Compound	Space group	System	Method	Remark	Result	measured
cubic TiPtCu4	F-43m, no. 216	+1.5% shear, axes [110] and [001]	EAM (force field)	-	E_strain 0.682 meV/atom; shear stress σ_s 1.141 GPa	-
β-cristobalite silica	I-42d, no. 122	uniaxially strained by -2% along [110]	sX-LDA	-	theoretical bandgap 7.45 eV	unstrained SiO2 (α-quartz, P3121): band gap 8.9 eV
MgTa2O6	C2/m	-	vdW-DF2	-	V/N 13.2 Å^3/atom	MgTa2O6 (P42/mnm): volume 11.38 Å³/atom (diffraction)
trigonal potassium tellurite (K2TeO3)	P321, no. 150	-	r2SCAN	-	lowest zone-centre optic mode frequency (negative when imaginary) 69.07 cm-1; average electronic part of the relative permittivity 2.705; direction-averaged n(0) 1.645; double refraction (n_e − n_o) -0.056	-
rhombohedral PdIn	R-3m, no. 166	-	AM05	-	density of electronic states g(E) within roughly 0.4 eV on either side of the Fermi level 0.345 states/eV per atom	-
rhombohedral ordered CdS0.2Se0.6Te0.2	R3m, no. 160	under an applied pressure of 2 GPa	Stillinger-Weber (force field)	-	lowest zone-centre optic mode frequency (negative when imaginary) 38.53 cm-1	-
cubic BaPt4Cd	F-43m, no. 216	(001) biaxial strain, ε = +1%	HSE06	-	density of electronic states g(E) within roughly 0.2 eV on either side of the Fermi level 0.475 states/eV per atom; E_strain 1.969 meV/atom; average in-plane stress (σ_xx + σ_yy)/2 (tensile > 0) 1.653 GPa	-
rhombohedral Hf2GaN	R3m, no. 160	under an applied pressure of 10 GPa	OFR2	-	V/N 14.4 Å^3/atom	-
MgZnTe2	I-42d	-1% biaxial strain in the (110) plane	r2SCAN	-	E_strain 1.443 meV/atom; average in-plane stress (σ_xx + σ_yy)/2 (tensile > 0) -0.745 GPa	-
monoclinic Mg2Zn4TeSSe4	C2/m, no. 12	-	r2SCAN+rVV10	-	formation energy -0.79 eV/atom	-
tetragonal RbCoSe2	I-4m2, no. 119	-	HSE06	-	formation energy -0.35 eV/atom	-
cubic LiTcF6	Fm-3m, no. 225	-	rVV10	-	theoretical bandgap 0.00 eV	-
LaNi2Ge2	I4/mmm	-	LDA	-	V/N 16.6 Å^3/atom	-
ScTiP2	R-3m	-	MACE-MPA-0 (machine-learned potential)	-	G_Hill 94.66 GPa; Young's modulus (Voigt–Reuss–Hill average) 225.8 GPa; second-order elastic constant C11 230.5 GPa; second-order elastic constant C12 46.09 GPa; second-order elastic constant C13 78.93 GPa; second-order elastic constant C33 235.9 GPa	-
hexagonal Al4Pt2GaGe	P-6m2, no. 187	-	HSE06	doubtful: it includes the strain energy of another functional's geometry	formation energy -0.41 eV/atom	-
hexagonal V2W3C2N3	P-6m2, no. 187	-	PBEsol+DMFT	-	largest local d moment surviving at long times in the paramagnet 0.076 μ_B; maximum instantaneous local moment of a d shell 1.714 μ_B; quasi-particle mass in units of the bare band mass 1.077	-
ScAl4N5	I-4m2	-	PBEsol	-	second-order elastic constant C33 262.2 GPa; second-order elastic constant C44 89.78 GPa; polycrystalline Poisson's ratio ν (Hill average) 0.312; longitudinal wave speed c_L in a polycrystal 9.454 km/s; transverse elastic wave velocity in the polycrystal 4.941 km/s; θ_D from the mean sound velocity 736.0 K	-
trigonal TiSiC2	P3m1, no. 156	uniaxially strained by -1% along [0001]	HSE06	-	V/N 11.5 Å^3/atom	-
NiCu4	I4/m	-1.2% biaxial strain in the (001) plane	r2SCAN+rVV10	-	density of electronic states g(E) within roughly 0.2 eV on either side of the Fermi level 0.403 states/eV per atom; E_strain 1.684 meV/atom; average in-plane stress (σ_xx + σ_yy)/2 (tensile > 0) -2.140 GPa	-
trigonal In3P2As	P-3m1, no. 164	-	PBEsol	-	electron-phonon resistivity at 300 K 29.1 μΩ-cm	-
Zr3Ti3Sn2Si	P-62m	-	r2SCAN	-	lattice parameter a 7.288 Å; c 3.876 Å; density 6.359 g cm⁻³; mean nearest-neighbour distance 2.721 Å	-
hcp strontium	-	-	PET-OMAD-S (machine-learned potential)	-	G_Hill 6.19 GPa; Young's modulus (Voigt–Reuss–Hill average) 15.79 GPa; second-order elastic constant C11 20.05 GPa; second-order elastic constant C12 10.87 GPa; second-order elastic constant C13 4.10 GPa; second-order elastic constant C33 27.31 GPa	Sr (fcc, Fm-3m): shear modulus 6.08 GPa (298 K, annealed); Sr (α (A1), Fm-3m): Young's modulus 15.7 GPa (298 K)
tetragonal CuGaCl4	I-4, no. 82	(001) biaxial strain, ε = -1%	LDA	-	theoretical E_g (direct) 1.983 eV	-
monoclinic palladium diselenide (PdSe2)	P2_1/c, no. 14	(001) biaxial strain, ε = -2%	optB88-vdW	-	E_strain 2.509 meV/atom; average in-plane stress (σ_xx + σ_yy)/2 (tensile > 0) -0.957 GPa	-